First-principles data

Calculations on Cs2RbIr3S6 [Cm] with r2SCAN0 yield a calculated energy gap of 3.3 eV.

With r2SCAN, we obtain for TaZnGaMg [#119] a volumetric mass density of 8.665 g/cm^3, an average distance from each atom to its closest neighbor of 2.834 Å, an a of 4.062 Å, a c of 7.906 Å and an avg. NN distance at the Mg site (12 neighbors) of 2.847 Å.

Measurements on SiO2 (P42/mnm) find an optical gap of 8.75 eV (single crystal, 290 K, optical absorption threshold). Calculations on SiO2 [C2221] with optB88-vdW yield a calculated direct gap Eg,dir of 5.543 eV.

With r2SCAN+D3(BJ)-ATM, we obtain for Li2AcBS4 [#121] a cell volume per atom of 19 A^3/atom.

Calculations on Sn3TeS2Se3 [#156] with LDA yield a D(E) averaged from about 0.2 eV below to about 0.2 eV above EF of 0.169 states/eV per atom.

With SevenNet-l3i5 (machine-learned potential), we obtain for AgBiF4 [#141] a cell volume per atom of 16 A^3/atom.

Calculations on Ir6Zn3Al2Ga [#71] (+2.4% shear strain between [001] and [010]) with optB88-vdW yield a calculated energy gap of 0.0 eV.

With PBEsol, we obtain for Ti2FeZn3 [#166] (remark: doubtful) a net spin moment of 0.0 μ_B/atom.

With HSE06, we obtain for Rb2TeBr6 (rubidium hexabromotellurate) [#87] an a of 7.720 Å, a c of 11.20 Å, a volumetric mass density of 3.869 g/cm^3 and an average distance from each atom to its closest neighbor of 2.913 Å.

With HSE06, we obtain for AgMn2GaTe4 [#121] (on the lattice of AgMn2InTe4) an average distance from each atom to its closest neighbor of 2.730 Å and an avg. NN distance at the Ga site (4 neighbors) of 2.672 Å.

Calculations on InAlO3 [#148] with r2SCAN yield a compression modulus of 211 GPa.

Calculations on Cu2HgSnSe3Te [#8] (-1.5% biaxial strain in the (010) plane) with PBEsol (remark: without LO-TO splitting) yield a highest Γ-point phonon frequency of 222 cm^-1.

With PBEsol, we obtain for Cd3Zn2S4Se [R3m] (-1.5% uniaxial strain along [11-20], other dimensions held) a min. optical phonon freq. at Γ (imag. as negative) of 25.19 cm^-1.

With HSE12, we obtain for Ag2TeI6 [R-3] a calculated energy gap of 2.4 eV.

Calculations on TiFeCoGa [#216] (on the lattice of TiFeCoAl) with r2SCAN (remark: doubtful: the gap is so narrow that the bands may be crossed or inverted) yield a calculated energy gap of 0.1 eV.

Calculations on In2BiSbSe4Te2 [#8] with r2SCAN+D3(BJ) yield a volumetric mass density of 6.571 g/cm^3, an average distance from each atom to its closest neighbor of 2.832 Å, an a of 21.00 Å, a unit-cell edge length b of 4.086 Å, a c of 7.075 Å and a cell angle beta (conventional cell) of 109.7 °.

With PBEsol, we obtain for Cd4MgS4Se [#160] (+0.8% biaxial strain in the (11-20) plane) a cell volume per atom of 25 A^3/atom.

Calculations on PbCdSn2Se4 [#10] with r2SCAN yield a smallest first-neighbour distance of cadmium of 2.925 Å and a distance from Cd to its farthest first-shell neighbor of 2.926 Å.

Calculations on LiYSSe [#160] with HSE06 yield a heat of formation of -2.0 eV/atom.

Calculations on herzenbergite (tin(II) sulfide) (+3% biaxial strain in the (001) plane) with MACE-MPA-0 (machine-learned potential) yield a min. optical phonon freq. at Γ (imag. as negative) of 24.62 cm^-1.

Calculations on Cd3Mg2STe4 [#44] with PBEsol yield a min. optical phonon freq. at Γ (imag. as negative) of 28.99 cm^-1.

Calculations on BaSrLaNbO6 [#8] with HSE06 yield a highest Γ-point phonon frequency of the simulation cell of 773.8 cm^-1.

With HSE06, we obtain for Cs2SrCaH6 [#225] (remark: without LO-TO splitting) a highest Γ-point phonon frequency of 1243 cm^-1.

Calculations on TaV2C3 [#129] with PBEsol yield a D(E) averaged from about 0.4 eV below to about 0.4 eV above EF of 0.514 states/eV per atom, a Hill-averaged shear modulus GH of 216.2 GPa, an isotropic Young's modulus in the Voigt–Reuss–Hill (VRH) scheme of 530.3 GPa, a C11 of 604.8 GPa, a C12 of 228.5 GPa and a C13 of 142.5 GPa.